First-principles data

ZnLa (Pm-3m, no. 221)
functional: DFT-PBEsol
density of electronic states g(E) within roughly 0.2 eV on either side of the Fermi level: 0.994 states/eV per atom
⟨v<sub>F</sub>⟩: 4.447 10⁵ m/s
shear modulus (VRH average): 27.05 GPa
Young's modulus (Voigt–Reuss–Hill average): 69.41 GPa
elastic stiffness constant C<sub>11</sub>: 73.67 GPa
elastic stiffness constant C<sub>12</sub>: 43.15 GPa

CsCl-type HgCa (Pm-3m, no. 221)
functional: rSCAN
remark: doubtful: it includes the strain energy of another functional's geometry
formation energy per atom: -0.58 eV/atom
measured: formation enthalpy -114 kJ/mol (298 K, Knudsen effusion mass spectrometry)

AlCuNi (P3m1, no. 156)
functional: PET-OMat-S (machine-learned potential)
elastic stiffness constant C<sub>44</sub>: 54.88 GPa
ν (Hill average): 0.328
polycrystalline longitudinal sound velocity: 5.530 km/s
transverse acoustic velocity v<sub>T</sub> in polycrystalline form: 2.799 km/s
Debye temperature (elastic): 403.2 K

ordered AlSb<sub>0.5</sub>P<sub>0.5</sub> (P3m1, no. 156)
functional: PET-OMAD-S (machine-learned potential)
elastic stiffness constant C<sub>44</sub>: 27.01 GPa
ν (Hill average): 0.291
H<sub>V</sub> (empirical estimate): 4.592 GPa
polycrystalline longitudinal sound velocity: 5.425 km/s
transverse acoustic velocity v<sub>T</sub> in polycrystalline form: 2.944 km/s
Debye temperature (elastic): 336.9 K

bcc Cr, at a pressure of 8 GPa
functional: DFT-PBEsol
bulk modulus B: 318 GPa
measured: Cr (cubic, Im-3m) at ambient pressure: bulk modulus 161.87 GPa (298 K)

HfTiCN (P4/mmm, no. 123)
functional: DFT-PBEsol
a-axis lattice constant: 3.113 Å
cell parameter along the c axis: 4.445 Å
density: 9.730 g/cc
average nearest-neighbor distance ⟨d<sub>NN</sub>⟩: 2.201 Å

hcp La (P6<sub>3</sub>/mmc, no. 194), at a pressure of 8 GPa
functional: WC
remark: doubtful
density of electronic states g(E) within roughly 0.2 eV on either side of the Fermi level: 1.331 states/eV per atom

Zn<sub>3</sub>STe<sub>2</sub> (I-4m2, no. 119)
functional: PET-OMAD-S (machine-learned potential)
bulk modulus B: 55 GPa

Li (Fm-3m, no. 225), +3.6% biaxial (110) strain at constant perpendicular cell length
functional: DFT (LDA)
density of electronic states g(E) within roughly 0.2 eV on either side of the Fermi level: 0.510 states/eV per atom
⟨v<sub>F</sub>⟩: 7.900 10⁵ m/s
Drude plasma energy ħω_p averaged over directions: 6.435 eV
directionally averaged resistivity–mean free path product: 9.951 10⁻¹⁶ Ω m²
ΔE vs. the undeformed cell: 4.787 meV per atom
average in-plane stress (tensile positive): 1.139 GPa
measured: unstrained Li (Im-3m): plasma energy 6.4 eV (Drude fit to optical data)

Ca2AsBr (R-3m)
functional: PBEsol+D3
electron effective mass: 0.40 m0

PdTe2 (P-3m1), +0.8% biaxial strain in the (0001) plane
functional: DFT-PBEsol
(ρλ)_ab: 11.65 10⁻¹⁶ Ω m²
c-axis resistivity–mean free path product: 14.22 10⁻¹⁶ Ω m²
ΔE vs. the undeformed cell: 1.192 meV per atom
average in-plane stress (tensile positive): 1.000 GPa

GaYN<sub>2</sub> (P-4m2, no. 115), at a pressure of 2.5 GPa
functional: GW (G0W0 from LDA)
theoretical E<sub>gap</sub>: 1.36 eV

AlGa<sub>2</sub>As<sub>3</sub> (I-4m2, no. 119), uniaxial strain ∥ [100]: +1.5%
functional: DFT-r2SCAN
theoretical minimum direct energy gap: 1.248 eV

tr3-CaSi<sub>2</sub>, uniaxially strained by +2.4% along [11-20], zero transverse strain
functional: DFT-PBE
density of electronic states g(E) within roughly 0.2 eV on either side of the Fermi level: 0.234 states/eV per atom
⟨v<sub>F</sub>⟩: 4.159 10⁵ m/s
Drude plasma energy ħω_p averaged over directions: 2.435 eV
directionally averaged resistivity–mean free path product: 40.67 10⁻¹⁶ Ω m²

CuAgIrRh (P3m1, no. 156)
functional: DFT-r2SCAN
formation energy per atom: 0.16 eV/atom

PdAuSn (I4/mmm)
functional: DFT-PBEsol
formation energy per atom: -0.33 eV/atom